Computed values

Within PBEsol, the tetragonal C5Ta2TiW2 (110) surface in I4/mmm (8.8 Å thick film) is found to have a computed band gap of 0.00 eV. Within PBE, Cs2PdHgCl6 in I4/mmm is found to have a cell volume per atom of 32.2 A^3/atom. As measured, it has a volume of 30.03 Å³/atom (diffraction). Within r²SCAN, the trigonal Al2AsP (11-20) surface in P3m1 (7.9 Å thick film) (remark: doubtful: it includes the strain energy of another functional's geometry) is found to have a surface energy γ of 0.84 J/m2. Within PBEsol, the (11-20) surface of CdZnTe2 in P3m1 (4.4 Å film) is found to have an electron affinity χ of 3.12 eV. body-centered cubic W was studied in PBE, where its unit-cell parameter a equals 3.183 Å. When it is measured, a = 3.16 Å (bcc, 298 K). A neutral N-on-C antisite in HfZr3CN3 in Pmmm (32-atom cell, from the pure elements) was studied in r²SCAN, where its E_form equals -1.46 eV. Within PBE+D3, a sheet of SnHgSe2 in Cm (1 layer) is found to have an electron band mass of 0.35 m₀. Within r²SCAN, the orthorhombic S2Se2TeZn5 (010) surface in Imm2 (6.0 Å thick film) (remark: doubtful: it includes the strain energy of another functional's geometry) is found to have a surface energy γ of 0.45 J/m2. Within rigid-ion Morse (force field), orthorhombic O8Si2SnZr in Pmmm is found to have a cell volume per atom of 10.4 A^3/atom. Within PBE, orthorhombic GeO8Si3 in Immm is found to have a unit-cell parameter a of 5.497 Å, a unit-cell edge length b of 6.050 Å and a lattice constant c of 6.104 Å. Mn substituting for Cd in NaCdO2 in R-3m (25% Mn) was studied in PBEsol, where its total spin moment per cell equals 1.015 Bohr magnetons and its highest spin magnetic moment among all atomic sites equals 2.265 Bohr magnetons. A neutral Te vacancy (site 1 of 4) in a sheet of MoTe4Br (36-atom cell, from the pure elements) was studied in PBEsol, where its E_form equals 1.91 eV. The neutral point defect V_Mg in tetragonal Ga2GeMgN4 in I-4 (40-atom cell, μ_i = μ_i(pure element)) was studied in PBEsol, where its E_form equals 6.53 eV. the orthorhombic Nb2O8VW (010) surface in Cmm2 (3.4 Å thick film) was studied in r²SCAN (remark: not the ground state), where its computed band gap equals 0.00 eV. Cd substituting for Al in Rh3Al in P63/mmc (1 in 6) was studied in rSCAN, where its density of states within about 0.4 eV of the Fermi energy equals 0.884 states/eV per atom. the orthorhombic HfO4Ti (100) surface in Pmn2_1 (5.8 Å thick film) was studied in PBEsol, where its mean NN distance equals 1.836 Å, its separation of the film's two opposite outermost atomic planes equals 5.121 Å and its min. internuclear distance equals 1.803 Å. Within TPSS, the point defect F_N (site 2 of 2) in trigonal NNbTa in P31m (1/9 substitution) is found to have a density of states within about 0.4 eV of the Fermi energy of 0.471 states/eV per atom. Within revPBE, the B2 LiPd (110) surface (10.4 Å thick film) is found to have a vacuum work function of 3.84 eV. The neutral point defect V_Ti in tetragonal NbO4Ti in I-4m2 (supercell of 30 atoms) was studied in PBE, where its average outward breathing displacement of the defect's nearest neighbours equals 0.182 Å and its maximum change in position of a host atom equals 0.202 Å. The neutral point defect In_i in hexagonal InN2Sc in P-6m2 (32-atom cell, μ_i = μ_i(pure element)) was studied in PBEsol, where its E_form equals 6.93 eV. the orthorhombic GeO4Ru (010) surface in Cmmm (9.5 Å thick film) was studied in PBE, where its computed band gap equals 0.00 eV. monoclinic Lu4O3S3 in Pm was studied in RPBE, where its computed band gap equals 2.22 eV. The point defect C_N in γ-Ge3N4 (with 6.25% carbon) was studied in HSE06, where its computed widest band gap in the vicinity of the Fermi level equals 1.528 eV, its computed energy of the lowest unoccupied state relative to the highest occupied state equals 0.000 eV, its total spin moment per cell equals 1 Bohr magnetons and its highest spin magnetic moment among all atomic sites equals 0.301 Bohr magnetons. Within PBE, the rock-salt CTa (001) surface (13.4 Å thick film) is found to have a density of states within about 0.2 eV of the Fermi energy of 0.278 states/eV per atom. Within HSE06@PBE, a neutral O vacancy (site 1 of 4) in MgZn3O4 in P3m1 (32-atom cell) is found to have a computed widest band gap in the vicinity of the Fermi level of 2.664 eV and a computed energy of the lowest unoccupied state relative to the highest occupied state of 2.664 eV. In the lab, Mg0.25Zn0.75O (alloy, wurtzite, P63mc) shows a band gap of 3.8 eV (film, 300 K, optical absorption). Within PBE, a thin (110)-oriented layer of BP (ca. 10 Å thick, outermost phosphorus exchanged for arsenic) is found to have a mean NN distance of 1.944 Å, a thickness between the outermost atoms of 8.670 Å and a d_NN between a substituted site and the rest of the film of 2.005 Å. monoclinic AlSi2Y2 in C2/m was studied in r²SCAN, where its unit-cell parameter a equals 7.016 Å, its unit-cell edge length b equals 8.751 Å and its lattice constant c equals 4.074 Å. The neutral point defect V_Nb in 1T-NbS2 in P-3m1 ((0001)-oriented, in-plane biaxial strain of +1%, supercell size 27 atoms) was studied in r2SCAN+rVV10, where its density of states within about 0.4 eV of the Fermi energy equals 0.361 states/eV per atom. Within HSE06@PBE, wurtzite MgTe is found to have a computed widest band gap in the vicinity of the Fermi level of 3.186 eV and a computed energy of the lowest unoccupied state relative to the highest occupied state of 3.186 eV. Measurements on it find a band gap of 3.49 eV (β, wurtzite, direct). Within LDA, the (11-20) surface of Cd2SeTe in P3m1 (6.7 Å film) is found to have an electron affinity χ of 4.20 eV. Within LAK, the point defect Ga_Al in rhombohedral AlO3Sc in R32 (1/8 substitution) (remark: doubtful: it includes the strain energy of another functional's geometry) is found to have a substitution energy E_sub of 2.71 eV. The (100) surface of GeSi3 in P2/m (12.8 Å film, hydrogen-capped) was studied in PBE, where its γ (relative to bulk and molecular H2) equals 0.189 J/m2.